Computed values

PtZnSi (F-43m) by r²SCAN => V/N 16.3 A^3/atom
NaCu2O4 (P2/c, No. 13) by r²SCAN => V/N 11.9 A^3/atom
Cu3ScS3 (P-31m, No. 162) by r²SCAN => V/N 16.2 A^3/atom
type-II clathrate Ge by r²SCAN+rVV10 => V/N 25.8 A^3/atom; vs observed: Ge (P43212): volume = 20.45 Å³/atom (diffraction)
NbWTe4 (Cm, No. 8) by r²SCAN+rVV10 => V/N 26.1 A^3/atom
In11GaGe6Te36 (P1, No. 1), NSP calculation by r²SCAN+rVV10 => V/N 37.5 A^3/atom
BaSiF6 (R-3m, No. 166) by r²SCAN+rVV10 => V/N 12.8 A^3/atom; vs observed: volume = 13.08 Å³/atom (diffraction)
FrTh2As3 (P-3m1, No. 164) by r²SCAN+rVV10 => V/N 33.1 A^3/atom